With DFT-PBE, we obtain for the Li1 P1 S3(110) surface (space group C2/m) (slab thickness = 22.5 Å) an average distance from each atom to its closest neighbor of 2.137 angstrom, a film thickness measured between the outermost atomic centers of 20.90 angstrom and a minimum nearest-neighbour distance of 1.968 angstrom.

With DFT-PBEsol, we obtain for neutral V_Cu in chalcopyrite CuGaSe₂ (relative to the pure elements, supercell of 32 atoms) (remark: doubtful: it includes the strain energy of another functional's geometry) a formation energy E_f of -0.20 eV.

With MACE-MPA-0 (machine-learned potential), we obtain for Ge1 Mg2 O12 Sn3 Zn2 (space group R3) a formation energy per atom of -1.95 eV per atom.

With PBE+D3(BJ), we obtain for the (10-10) surface of wurtzite AlN (space group P63mc) (5.4 Å film) a valence band maximum below the vacuum level of 5.75 eV. As measured, AlN (P63mc) has an ionisation energy of 9.5 eV (air-exposed epitaxial film, unchanged after sputter and anneal, synchrotron ARUPS).

Calculations on the Li2 O2 Pd1(010) surface (space group Immm) (slab thickness = 3.8 Å) with HSE06@PBE yield a conduction band minimum below the vacuum level of 1.99 eV.

With MS2, we obtain for theta-TaN a DOS near EF (about ±0.4 eV) of 0.044 states/eV per atom.

With PBE0@PBE, we obtain for the B1 N1(110) surface (space group F4̄3m) (slab thickness = 7.7 Å) a calculated smallest valence-to-conduction band gap at the same k-point of 5.343 eV. In the lab, B1 N1 (hexagonal (layered), P63/mmc) shows a smallest direct gap of 6.42 eV (film, 300 K, photocurrent excitation spectroscopy).

Calculations on neutral Sn_Ge (site 1 of 2) in Ge1 N4 Si1 Sn1 (space group Pm) (relative to the pure elements, supercell of 28 atoms) with PBE+D3 (remark: doubtful: it includes the strain energy of another functional's geometry) yield a formation energy E_f of 1.17 eV.